## SnCSi6 (P-42m, tetragonal)
SevenNet-l3i5 (machine-learned potential) results
bulk modulus: 92 GPa

## CaZn2PSb (P3m1, trigonal)
PET-MAD-S 1.6 (machine-learned potential) results
bulk modulus: 57 GPa

## aluminum arsenide (AlAs)
MACE-MPA-0+D3(BJ) (machine-learned potential) results
bulk modulus: 91 GPa
experimental value: bulk modulus 77.9 GPa (zincblende)

## wurtzite indium arsenide
AM05 results
bulk modulus: 53 GPa
experimental value: InAs (F-43m): bulk modulus 57.9 GPa (from measured elastic constants)

## rock-salt ScN (Fm-3m)
DFT-PBEsol results
bulk modulus: 214 GPa
experimental value: bulk modulus 221 GPa (powder, synchrotron XRD in a diamond anvil cell to 53.9 GPa)

## 3C-silicon carbide
optB86b-vdW results
bulk modulus: 215 GPa
experimental value: bulk modulus 228 GPa (zinc-blende (B3, 3C), powder, 300 K, in situ synchrotron XRD)

## sulfur (S) (P3_221, trigonal)
DFT (r2SCAN) results
remark: doubtful: it relaxed to a cell whose proportions differ from the given one's by over 8%
bulk modulus: 12 GPa
experimental value: S (Fddd): bulk modulus 7.61 GPa (298 K)

## TaW2Co8Ni (Pmm2, orthorhombic)
MACE-MPA-0 (machine-learned potential) results
bulk modulus: 252 GPa

## Fe2Co2Pd3 (I4mm)
PET-OMat-S (machine-learned potential) results
bulk modulus: 160 GPa

## Al4Cr3C6 (R-3m, rhombohedral)
PET-OMat-S (machine-learned potential) results
bulk modulus: 179 GPa

## InAlN2 (P-4m2, tetragonal)
DFT-PBEsol results
bulk modulus: 166 GPa

## KMgScN2 (P-4m2, tetragonal)
AM05 results
bulk modulus: 50 GPa